Calculated properties

Calculations on I₄SiSr₄ [#12] with DFT-HSE06 yield a calculated band gap of 0.8 eV. With r2SCAN+U, we obtain for F₇FeTc [#8] a largest atomic moment of 3.85 μB, a magnetisation of 0.19 T and a lead of parallel spins over the best other order of -46.9 meV per magnetic atom. Calculations on Nd(OH)₃·H₂O [#11] with DFT-r2SCAN yield a density of 3.88 g/cm³ and an energy above competing phases of 42 meV/atom. With r2SCAN+rVV10, we obtain for As₃Cd₂CsMn₂ [#194] a net magnetic moment of 0.0 μB/atom. Calculations on tetragonal CaTiO3 [I4/mcm] with DFT-HSE06 yield a calculated least direct gap of 3.87 eV. Experimentally, CaTiO3 (orthorhombic perovskite, Pnma) has a smallest direct gap of 3.5 eV (Gamma-Gamma, approximate). With DD-r2SCANH with spin-orbit coupling, we obtain for Ag₂S₄SiSr [#121] a calculated band gap of 2.2 eV. When it is measured, the band gap is 2.08 eV (tetragonal). Calculations on Cl₆Cu₂Pd [#12] with r2SCAN+rVV10 yield a largest atomic moment of 0.57 μB, a magnetisation of 0.00 T and a lead of parallel spins over the best other order of -3 meV per magnetic atom. Calculations on BiLaTe₃ [#166] with DFT-HSE06 yield a calculated band gap of 1.1 eV. Calculations on Bi₂Te₃Y₄ [#166] with DFT-HSE06 yield a calculated least direct gap of 1.30 eV. With DFT-PBE, we obtain for strontium metatantalate (SrTa₂O₆) [#147] a volume of 15 Å³/atom. Measurements on SrTa2O6 (Pnma) find a volume of 13.12 Å³/atom (diffraction). With r2SCAN+rVV10, we obtain for NiS₄Zr₂ [#12] (no spin) a density of 4.53 g/cm³ and a cohesive energy of 5.73 eV/atom. Calculations on Cs₃NaO₁₈Pb₈ [#12] with r2SCAN+rVV10 yield a volume of 17 Å³/atom. Calculations on I₉In₄Rb₅ [#164] with DFT-r2SCAN yield a net magnetic moment of 0.0 μB/atom. Calculations on C₂HfW [#194] with DFT-r2SCAN yield a calculated band gap of 0.0 eV. With DFT-PBE, we obtain for NdCo2Ge2 [I4/mmm] a density of 8.12 g/cm³, an energy above competing phases of -58 meV/atom and a states at Fermi level of 0.69 per eV per atom. Calculations on Cs₃F₆Y [#225] with DFT-HSE06 yield a calculated band gap of 7.8 eV.